rock-salt CaS [Fm-3m], +1.6% biaxial strain in the (001) plane; PBE+D3(BJ); cell volume per atom 23.0 Å3/atom [lab value: unstrained CaS (Fm-3m): volume 23.03 Å³/atom (diffraction)]
zinc-blende gallium arsenide [F-43m], sheared by +0.75% between the [110] and [001] axes; DFT-PBE (remark: doubtful: the gap is so narrow that the bands may be crossed or inverted); calculated band gap Eg 0.04 eV [lab value: unstrained GaAs (F-43m): band gap 1.42 eV (300 K, bulk)]
Sc2GaN3 [I4/mmm], [001] axis strained uniaxially by -3%; DFT-PBEsol; unit cell dimension a 3.151 Å; c-axis length 12.74 Å; theoretical density 5.295 g/cc; nearest-neighbor distance averaged over all atoms 2.084 Å; minimum distance from Sc to its nearest neighbors 2.085 Å; distance from Sc to its farthest first-shell neighbor 2.228 Å
rock-salt potassium bromide; DFT-PBEsol; unit cell dimension a 6.556 Å; theoretical density 2.805 g/cc; nearest-neighbor distance averaged over all atoms 3.278 Å; mean interatomic distance between bromine and its 6 nearest neighbouring atoms 3.278 Å [lab value: a = 6.58 Å (rock-salt, powder X-ray diffraction), density 2.75 g/cm³ (rocksalt)]
CaMg7Ge4 [P-43m]; PET-OMAD-S (machine-learned potential); cell volume per atom 22.4 Å3/atom
HfTaCN [P3m1]; DFT-PBEsol; theoretical density 14.29 g/cc; nearest-neighbor distance averaged over all atoms 2.216 Å; unit cell dimension a 3.096 Å; c-axis length 5.395 Å; mean bond length between the Ta site and its 6 nearest neighbours 2.213 Å
A15 Ti3Pt; DFT-PBEsol; λ 0.692; electron mean free path (EMFP) at 300 K 1.876 nm
Sc3RhAu2 [P-3m1]; DFT-PBEsol; formation energy -0.84 eV/atom
Sn5Si3 [P-43m]; GFN1-xTB (tight binding); cell volume per atom 28.9 Å3/atom
sphalerite-type cadmium selenide; GW (G₀W₀@PBEsol); calculated band gap Eg 1.21 eV [lab value: band gap 1.7 eV (zincblende, 300 K)]
barium [Im-3m]; DFT-PBEsol; theoretical density 3.942 g/cc; nearest-neighbor distance averaged over all atoms 4.220 Å; unit cell dimension a 4.873 Å; mean bond length between the Ba site and its 8 nearest neighbours 4.220 Å [lab value: density 3.62 g/cm³ (298 K), a = 5.025 Å (293 K)]
CaMg2Bi2 [P-3m1]; DFT (LDA); cell volume per atom 28.7 Å3/atom [lab value: volume 29.76 Å³/atom (diffraction)]
ScInN2 [P3m1], -2% biaxial strain in the (0001) plane; DFT-PBEsol; second-order elastic constant C33 204.1 GPa; second-order elastic constant C44 39.45 GPa; E_strain 8.294 meV atom⁻¹; average in-plane stress (σxx + σyy)/2 (tensile > 0) -4.590 GPa; isotropic Poisson ratio (VRH) 0.363; vL (polycrystal) 6.347 km s⁻¹
zinc-blende SnGe, (001) biaxial strain, ε = -1.6%; DFT-PBEsol; cell volume per atom 28.0 Å3/atom
Ga3PBi2 [I-4m2]; DFT (LDA); calculated band gap Eg 0.00 eV
A15 Ta3Si [Pm-3n]; PBE+rVV10L; calculated band gap Eg 0.00 eV [lab value: band gap 0 eV (A15, a metal, no gap)]